PET-OMat-S+D3(BJ) (machine-learned potential) predicts that BiCsSTe [R3m, No. 160] has a C44 of 20.02 GPa, an isotropic Poisson ratio (VRH) of 0.279, an isotropic aggregate V_P of 3.020 km s⁻¹, a transverse sound velocity v_t of the polycrystalline aggregate of 1.672 km s⁻¹ and a Debye temperature from elastic constants of 169.9 K.

DSH gives anhydrous copper nitroprusside (C₅CuFeN₆O) ((001) in-plane biaxial strain of +1.2%) a magnetic moment of 0.1 Bohr magnetons per atom.

r²SCAN gives C₆Si₅Ti [R3, No. 146] a m_e* of 0.66 m_0.

r2SCAN+SOC predicts that L12 Al₃Ta has an average volume per atom of 16 Å³/atom. In the lab, Al3Ta (I4/mmm) shows a volume of 15.75 Å³/atom (293 K, diffraction).

HSE06+D3(BJ) gives PtS₃Se₃Zr₂ [P3m1, No. 156] a lowest q = 0 optical phonon frequency ν_opt (minus sign if imaginary) of 31.56 cm^-1.

r²SCAN predicts that Br₄GeNa₂ [Cmmm, No. 65] has an average volume per atom of 29 Å³/atom.

HSE predicts that Cl₂LiO₄Sb₃ [Amm2, No. 38] ((100) in-plane biaxial strain of +2%) has a longest Li–X distance (X = first-shell neighbor) of 2.071 Å and an out-of-plane strain normal to (100) of -0.264 %.

HISS predicts that Ca2AgPt3 [R-3m] has a theoretical VBM–CBM gap of 0.0 eV.

GGA-PBEsol gives GaMn₃ [Fm3̄m, No. 225] (remark: not the ground state; without LO-TO splitting) a highest Γ-point phonon frequency of 291 cm^-1.

r²SCAN gives KNa2SbS2Se2 [Fmm2] a theoretical VBM–CBM gap of 2.1 eV.

GGA-PBEsol gives CdCu₂GeSSe₃ [Cm, No. 8] (under 4 GPa pressure) (remark: doubtful: the gap is so narrow that the bands may be crossed or inverted) a theoretical VBM–CBM gap of 0.1 eV.

GGA-PBEsol gives AgKO₂ [C2/c, No. 15] (+1.5% equibiaxial strain in (001), other strain components zero) a lowest q = 0 optical phonon frequency ν_opt (minus sign if imaginary) of 90.67 cm^-1, an average high-frequency dielectric constant of 3.772 and a polarization-averaged long-wavelength refractive index of 1.942.